crystal; symmetry; system; theory; remark; result; observed
In3Cd3ZnMg; P1, no. 1; -; GGA-PBEsol; -; atomic volume 21.6 Å^3/atom; -
Mg2GeSnN4; Pc, no. 7; -; GGA-PBEsol; -; hole eff. mass (directional harmonic avg.) 0.519 m_e; -
quartz (silicon dioxide); P3121, no. 152; -; non-SCC DFTB (tight binding); -; atomic volume 12.3 Å^3/atom; volume 12.57 Å³/atom (diffraction)
CrSiS3; -; two-dimensional (2D) nanosheet; rSCAN; "not the ground state; doubtful: it includes the strain energy of another functional's geometry"; formation energy from the elements -0.81 eV per atom; -
AsP; -; film with its surfaces parallel to the (11-20) planes, thickness ≈ 9 Å, Sb substituted for the outermost As; revPBE; doubtful: the cells may differ in a second way, such as a distortion that only some of them made, so their differences needn't come from the stated change; density of electronic states g(E) within roughly 0.2 eV on either side of the Fermi level 0.127 states/eV per atom; -
(001) In3Ru surface; P42/mnm, no. 136; 7.2 Å thick film; GGA-PBEsol; -; WF 4.23 eV; -
CdZnO2; P3m1; Co substituting for Zn, 1 in 9; GGA-PBEsol; doubtful: the moment doesn't fit the electron count, so bands are partly filled on this k-mesh; "net spin magnetic moment per cell 3.125 μ_B; largest local magnetic moment (spin contribution) 2.588 μ_B"; -
15R-SiC; R3m; P substituting for Si (site 1 of 5), 1 in 20; GGA-PBEsol; -; "cell length a 3.078 Å; unit cell dimension c 37.66 Å; average distance from the impurity site to the 4 nearest atoms 1.832 Å; ΔV/V (per-atom volumes) -0.503 %"; -
(11-20) Al2InCaAs surface; P3m1, no. 156; 6.6 Å thick film; GGA-PBE; -; γ_surf 0.43 J/m2; -
fluorite-type PtAl2; Fm-3m; -; MEAM (force field); -; atomic volume 17.6 Å^3/atom; volume 17.20 Å³/atom (diffraction)
BiSn2Sb3Te8; Cm, no. 8; two-dimensional (2D) nanosheet, 1 monolayer; HSE06@PBE; -; VBM depth below vacuum 4.94 eV; -
CrCl3; -; sheet; GGA-PBEsol; -; "average nearest-neighbor distance ⟨dNN⟩ 2.324 Å; z_max − z_min of the atomic positions 2.640 Å; cell length a 5.933 Å; mean bond length at the Cl site for 2-fold coordination 2.324 Å"; -
(100) AuKS surface; Cmcm, no. 63; 9.4 Å thick film; r²SCAN; -; γ_surf 0.23 J/m2; -
SiGeO4; P21, no. 4; -; GGA-PBEsol; -; "cell length a 4.967 Å; unit-cell edge length b 8.466 Å; unit cell dimension c 5.097 Å; mass per unit volume 2.922 g/cm³; average nearest-neighbor distance ⟨dNN⟩ 1.651 Å; angle between the a and c axes of the conventional cell 119.1 °"; -
HfSnGe2O8; P2, no. 3; -; r2SCAN+rVV10; doubtful; hole eff. mass (directional harmonic avg.) 1.491 m_e; -
Ge4S2SeTe; Pm; sheet, 2 layers; rev-vdW-DF2; doubtful; electron affinity 3.77 eV; -